Simulation summary

We ran HSE06 on Sc4PS4 (I4/m) and found that its calculated band gap is 0.0 eV.

When the (101) Y$_5$PtZn$_4$ surface (P4/mmm, tetragonal) (6.9 Å film) is calculated with HSEsol, the calculated band gap is 0.0 eV.

We ran PBEsol on the (111) delta-TiH$_2$ surface (15.2 Å film) and found that its calculated band gap is 0.0 eV. Experimentally, bulk TiH2 (Fm-3m) has a band gap of 0 eV (metallic, no gap).

We ran PBEsol on the (100) NaAgN$_2$O$_4$ surface (Fdd2, orthorhombic) (7.7 Å film) and found that its calculated band gap is 2.1 eV.

When the (001) Ba$_2$MoO$_4$ surface (I4/mmm, tetragonal) (13.5 Å film) is calculated with OFR2, the calculated band gap is 0.0 eV.

When a (110)-oriented film of Fe$_4$Ge (about 9 Å thick, with Mo for the outermost Fe) is calculated with r2SCAN (remark: doubtful), the calculated band gap is 0.0 eV.

When ordered Hf$_{0.5}$Zr$_{1.5}$IrGa$_3$ (R3m, rhombohedral) is calculated with r2SCAN, the calculated band gap is 0.0 eV.

We ran HSE06+D3(BJ) on a 2D sheet of SnHgSe$_2$ (R3m, rhombohedral) (1 layer) and found that its calculated band gap is 0.9 eV.

We ran PBEsol+DMFT on Ni$_5$Ge (Cmme, orthorhombic) and found that its calculated band gap is 0.0 eV.

We ran HSE06 on the (11$\bar{2}$0) Ni$_2$AgIn$_2$ surface (P3m1, trigonal) (6.4 Å film) and found that its calculated band gap is 0.0 eV.

When the (010) ordered In$_{0.5}$Ga$_{0.5}$As$_{0.5}$Sb$_{0.5}$ surface (Cm, monoclinic) (4.3 Å film) is calculated with HSE06, the calculated band gap is 1.9 eV.

When the (100) surface of La2Ni4P3 (I-4m2) (3.9 Å film) is calculated with HSE06, the calculated band gap is 0.0 eV.

We ran r²SCAN+D3(BJ) on Li$_3$AlGa$_2$O$_6$ (Cm, monoclinic) and found that its calculated band gap is 1.8 eV.

When the (110) NiSbAs surface (Pmn2$_1$, orthorhombic) (8.9 Å film) is calculated with HSE03+SOC, the calculated band gap is 0.0 eV.

We ran HSE06 on the (100) Sc$_2$Zn surface (I4/mmm, tetragonal) (8.1 Å film) and found that its calculated band gap is 0.0 eV.

When Mn$_4$RhCo$_3$ (I4/mmm, tetragonal) is calculated with HSE06, the calculated band gap is 0.0 eV.

We ran PBEsol on the (100) Y$_2$Rh$_2$Au surface (P4/mbm, tetragonal) (10.7 Å film) and found that its calculated band gap is 0.0 eV.

When a (110)-oriented film of ordered SrMg$_{0.5}$Zn$_{0.5}$ (about 14 Å thick (on the ordered crystal's own axes)) is calculated with HSE06, the calculated band gap is 0.0 eV.

We ran HISS on the (001) Ir$_2$Ni$_8$Zn surface (C2/m, monoclinic) (10.9 Å film) and found that its calculated band gap is 0.0 eV.

When ZrSe$_2$ (P6$_3$mc, hexagonal) is calculated with HSE06+D3, the calculated band gap is 1.1 eV. In experiments on ZrSe2 (1T, P-3m1), the band gap is 1.1 eV.

We ran EV93 on the (101) surface of CaMg2Cu4 (I4/mcm) (11.1 Å film) and found that its calculated band gap is 0.0 eV.

We ran PBEsol on Ni$_3$Co$_4$Al (P4/mmm, tetragonal) and found that its calculated band gap is 0.0 eV.

We ran rev-vdW-DF2 on 1T-TiSe$_2$ (P$\bar{3}$m1, trigonal) and found that its calculated band gap is 0.0 eV. Experimentally, TiSe2 (P-3m1) has a band gap of 0.07 eV.

When the (100) ordered InP$_{0.6}$Sb$_{0.4}$ surface (C2, monoclinic) (14.5 Å film) is calculated with PBEsol, the calculated band gap is 0.8 eV.